Calculated properties

HISS+SOC gives Pb₃S₂Se (C2/c) (-0.8% biaxial strain in the (001) plane) a volume of 26.9 Å³/atom.
PBEsol gives BeCd₂O₃ (Imm2) (-2.4% biaxial strain in the (001) plane) (remark: without LO-TO splitting) a highest Γ-point phonon frequency of 756 cm^-1.
r²SCAN gives CaScZn4 (Pmmm) (-2% biaxial strain in the (001) plane) a DOS within ~0.2 eV of EF of 0.491 states/eV per atom, a ΔE vs. the undeformed cell of 6.534 meV atom⁻¹ and a direction-averaged in-plane stress σip (positive for tension) of -2.858 GPa.
GAM gives SrPtO₃ (Cmcm) a computed min. direct gap of 1.011 eV.
HISS gives Na₃TaSeS₃ (Cm) (remark: doubtful) a harmonic average of the effective mass of holes over crystal directions of 2.017 m_0.
PBEsol predicts that Cs2NaMoF6 (Fm-3m) has a frequency of the lowest Γ-point optical mode (negative values denote imaginary frequencies) of 70.34 cm^-1.
PBEsol gives Co₂GaGe (Fm-3m) (+4.5% biaxial strain in the (001) plane) a frequency of the lowest Γ-point optical mode (negative values denote imaginary frequencies) of 127.7 cm^-1.
PBEsol predicts that Zr₂PdNiZn₂In₂ (P-4m2) has a frequency of the lowest Γ-point optical mode (negative values denote imaginary frequencies) of 47.81 cm^-1.
GAM predicts that ZrPd₂Mg (P6₃/mmc) has a DOS within ~0.2 eV of EF of 0.729 states/eV per atom.
HSE06 gives CaInSiH (P3m1) (remark: without LO-TO splitting) a highest Γ-point phonon frequency of 1154 cm^-1.
PBEsol predicts that Li₂BaMg₂Ga₂ (R-3m) has a heat of formation of -0.23 eV atom⁻¹.
PBEsol gives L12-ordered Au₃Cu (-4.5% uniaxial strain along [111], other dimensions held) (remark: without LO-TO splitting) a highest Γ-point phonon frequency of 196 cm^-1.
HSE06@PBE predicts that AlPS4 (I-4) has a computed band gap of 3.30 eV.
DD-r2SCANH gives NaIn₂GaF₆ (Fm-3m) a computed band gap of 5.31 eV.
AM05 gives YBiV₂O₈ (I-4m2) a heat of formation of -2.52 eV atom⁻¹.
PBEsol+DMFT predicts that Co7Al (Fm-3m) (-1.5% uniaxial strain along [001]) has a long-time d-shell moment in the paramagnet (maximum over sites) of 0.737 μ_B, a largest instantaneous d-shell magnetic moment of 1.648 μ_B and a quasiparticle mass enhancement of 2.087.
r2SCAN+rVV10 predicts that ordered HfSe₀.₇₅S₁.₂₅ (P3m1) (remark: doubtful: it includes the strain energy of another functional's geometry) has a heat of formation of -1.76 eV atom⁻¹.
PBEsol on HSE06 bands + SOC gives Al₂BPAs₂ (P3m1) (+0.5% biaxial strain in the (0001) plane) a 300 K electron mobility averaged over x, y and z of 693.4 cm²/(V s), an average electron mobility in the strained plane at 300 K of 916.9 cm²/(V s), a 300 K electron mobility, perpendicular to the plane of strain of 246.3 cm²/(V s), a direction-averaged hole drift mobility at 300 K of 339.8 cm²/(V s), a 300 K average hole mobility in the plane of the applied strain of 436.0 cm²/(V s) and a hole mobility perpendicular to the strained plane at 300 K of 147.2 cm²/(V s).
r²SCAN predicts that copper(III) fluoride (R-3c) (+2.4% biaxial strain in the (10-10) plane) (remark: doubtful) has a shortest center-to-vertex distance in the F coordination polyhedron of 1.850 Å and a distance from F to its farthest first-shell neighbor of 1.911 Å.
PBEsol+SOC predicts that In₅AlP₄As₂ (P3m1) (remark: doubtful: it includes the strain energy of another functional's geometry) has a heat of formation of -0.23 eV atom⁻¹.
HSE06 predicts that ordered Sc₀.₂₅Ga₀.₅Al₀.₂₅N (I-4) (on the lattice of ScIn2AlN4) has a computed min. direct gap of 3.370 eV.
r2SCAN+SOC gives CeScSi (I4/mmm) (-2% biaxial strain in the (001) plane) a DOS within ~0.2 eV of EF of 1.286 states/eV per atom, a largest on-site spin moment of 1.108 μ_B and a maximum on-site orbital magnetic moment (absolute value) of 0.223 μ_B. Measurements on unstrained CeScSi (P-1) find an ordered moment of 1.51 μB (for Ce, 1.5 K, neutron powder diffraction).
MACE-MPA-0 (machine-learned potential) gives BeHg₃TeS₃ (R3m) (-2.4% uniaxial strain along [1-100], other dimensions held) a ΔE vs. the undeformed cell of 3.109 meV atom⁻¹ and a uniaxial tensile stress (negative in compression) of -1.636 GPa.
HSE06 predicts that Cs₃KAuI₂Cl (Pm) (on the lattice of Cs3RbAuI2Cl) has a computed min. direct gap of 4.067 eV.